Task: estimate the PBEsol0 result for K3As (space group P63/mmc) (on the lattice of K3P).
Answer: calculated smallest direct gap 1.588 eV

Q: What does DFT-PBEsol give for MnFeCo3Ni3 (space group P-4m2) (+3.6% biaxial strain in the (001) plane)?
A: The volume is 10.9 Å³/atom.

Task: estimate the rVV10 result for Sn2Ge3C3 (space group P3m1).
Answer: calculated band gap 0.00 eV

Q: What does DFT-r2SCAN give for YGa2BN4 (space group P3m1)?
A: The volume is 11.6 Å³/atom.

Q: What does DFT (LDA) give for a 2D form of YCI (+0.75% uniaxial strain along a shortest lattice vector)?
A: The density of states within about 0.2 eV of the Fermi level is 0.270 states/eV per atom.

Task: estimate the PET-OMat-S (machine-learned potential) result for BaZrPb6 (space group P4/mmm).
Answer: lowest optical phonon at the zone centre (negative if imaginary) 23.01 cm⁻¹

Q: What does DFT-PBEsol give for 39R-SiC?
A: The volume is 10.4 Å³/atom.
Experiment gives SiC (P3m1) a volume of 10.35 Å³/atom (diffraction).

Task: estimate the DFT-r2SCAN result for Cd3MnTe4 (space group Pmm2) (+4.5% biaxial strain in the (001) plane, other dimensions held).
Answer: mean distance to the nearest neighbour 2.872 Å, shortest distance from Te to its first shell of neighbours 2.825 Å and longest distance from Te to its first shell of neighbours 2.930 Å